rMS-RPBEl run on Se2 Ti1 in Pbcn, under biaxial strain of -1.6% in the (001) plane finished: calculated band-gap energy = 0.00 eV; vs measured: unstrained Se2 Ti1 (1T, normal state (1x1x1), P-3m1): band gap 0.07 eV (300 K, earlier equilibrium experiments)
optB88-vdW run on Al1 Ga3 N2 P1 Sb1 in Cm finished: volume per atom = 17.8 Å³/atom
hybrid DFT (HSE06) run on Bi1 Na2 Se1 Te3 Y1 in Pm, under biaxial strain of +2% in the (010) plane finished: calculated minimum direct band gap = 2.213 eV
DFT (r2SCAN) run on Co2 Fe1 Ta2 V1 in C2/m finished: E_f = -0.11 eV per atom
DFT (r2SCAN) run on BaCaBiTaO6 in Cm, on the lattice of BaSrBiTaO6 (remark: without LO-TO splitting) finished: top zone-centre optical mode = 747 cm-1
hybrid DFT (HSE06) run on Te in P3121, pressurized to 1 GPa finished: calculated minimum direct band gap = 0.696 eV; vs measured: Te (P3121) at ambient pressure: band gap 0.33 eV
LAK run on SrPt5 in P6/mmm, +2.4% biaxial strain in the (10-10) plane, other dimensions held finished: electronic DOS in a window of about ±0.2 eV centered on the Fermi energy = 0.611 states/eV per atom
vdW-DF-cx run on rock-salt CaTe in Fm-3m, under biaxial strain of +1.5% in the (110) plane finished: volume per atom = 32.4 Å³/atom; vs measured: unstrained CaTe (Fm-3m): volume 31.93 Å³/atom (diffraction)
GW (G0W0 from r2SCAN) run on SnCl2 in C2/m finished: calculated band-gap energy = 3.31 eV; vs measured: SnCl2 (Pnma): band gap 3.9 eV
DFT (r2SCAN) run on BeHg3TeS3 in R3m, -0.8% uniaxial strain along [1-100] (remark: without LO-TO splitting) finished: top zone-centre optical mode = 511 cm-1
DFT (r2SCAN) run on In2 N1 Sc4 in I4/mmm finished: electronic DOS in a window of about ±0.2 eV centered on the Fermi energy = 0.611 states/eV per atom
SCAN0 run on Se3 Tl1 Y1 in R3m finished: calculated minimum direct band gap = 1.803 eV
TM run on Bi2 O6 Ti1 Zn1 in R3 finished: hole effective mass mh* harmonically averaged over directions = 1.444 m₀
DFT (r2SCAN) run on As1 Bi2 P1 Rb4 Sr4 in I4mm (remark: without LO-TO splitting) finished: top zone-centre optical mode = 189 cm-1
DFT (PBEsol) run on Ta3MoN2 in P3m1 finished: in-plane ρλ product = 9.399 10⁻¹⁶ Ω m², c-axis resistivity–mean free path product = 9.967 10⁻¹⁶ Ω m², VRH Poisson's ratio = 0.321, isotropic aggregate VP = 5.561 km s⁻¹, polycrystalline shear wave velocity = 2.857 km s⁻¹, Debye temperature derived from elastic moduli = 405.8 K
SCAN run on Hf1 Ni2 Si2 in I4/mmm (remark: doubtful: it includes the strain energy of another functional's geometry) finished: E_f = -0.78 eV per atom
PET-OMat-S (machine-learned potential) run on Au2Cu3 in I4/mmm, at 3 GPa (remark: without LO-TO splitting) finished: top zone-centre optical mode = 205 cm-1
DFT (r2SCAN) run on Al1 B1 Cu2 S4 in I-4 (remark: without LO-TO splitting) finished: top zone-centre optical mode = 604 cm-1
DFT (PBEsol) run on Bi2TeS3 in P1 (remark: doubtful: the cell and its end members may not have kept one structure) finished: ΔH_mix relative to BiS2 (P-1) and BiTe2 (P-1) = 23.30 meV atom⁻¹
WC run on Mn3Pt2 in P4/mmm, -1% uniaxial strain along [100] (remark: not the ground state; doubtful) finished: net spin moment = 1.78 μ_B/atom
DFT (PBEsol) run on MgGa2 in C2/c finished: E_f = -0.10 eV per atom; vs measured: MgGa2 (phase not stated): formation enthalpy -27.72 kJ/mol (derived from measured fusion and liquid mixing enthalpies, fusion and mixing calorimetry)
r2SCAN+SOC run on Sc3Cu2In in P4/mmm finished: volume per atom = 18.7 Å³/atom
PET-OMAD-S (machine-learned potential) run on Cu2 Mg1 O4 in Pmna finished: volume per atom = 10.4 Å³/atom
DFT (PBEsol) run on KBaBO3 in C2/m (remark: doubtful) finished: hole effective mass mh* harmonically averaged over directions = 3.665 m₀
DFT (PBEsol) run on Ba2CuIrGe6 in Amm2 finished: E_f = -0.50 eV per atom
DFT (PBEsol) run on Ga3 Ru2 Sr1 in P6/mmm, at the lattice parameters of CaRu2Ga3 finished: c-axis resistivity–mean free path product = 9.173 10⁻¹⁶ Ω m²
hybrid DFT (HSE06) run on Br2 Hf1 I4 In2 in C2/m finished: calculated band-gap energy = 2.82 eV
DFT (PBEsol) run on B19 TiAu in Pmma (remark: without LO-TO splitting) finished: top zone-centre optical mode = 228 cm-1
DFT (r2SCAN) run on wurtzite CdSe in P63mc, +0.5% biaxial strain in the (10-10) plane finished: E(ε) − E(0) = 0.313 meV atom⁻¹, average in-plane normal stress (+ tensile, − compressive) = 0.345 GPa
rVV10 run on orthorhombic CuGeO3, under biaxial strain of +1% in the (001) plane (remark: not the ground state) finished: volume per atom = 12.5 Å³/atom; vs measured: unstrained CuGeO3 (Pmma): volume 11.98 Å³/atom (diffraction)
DFT (r2SCAN) run on ordered Pt3Si1.5Ge0.5 in C2/m finished: volumetric mass density = 14.37 g/cm^3, mean nearest-neighbor separation = 2.490 Å, cell length a = 12.13 Å, b = 3.362 Å, lattice parameter c = 7.518 Å, β angle of the conventional unit cell = 90.76 degrees
DFT (PBEsol) run on Ag1 Cs1 F6 Fr1 Ga1 in F-43m finished: modulus of rigidity (Hill average) = 11.51 GPa, Young's modulus (Voigt–Reuss–Hill average) = 32.06 GPa, highest Γ-point phonon frequency of the simulation cell = 489.2 cm-1, ΔH_mix relative to Fr2AgGaF6 (Fm-3m) and Cs2AgGaF6 (Fm-3m) = 0.684 meV atom⁻¹, VRH Poisson's ratio = 0.393, isotropic aggregate VP = 3.215 km s⁻¹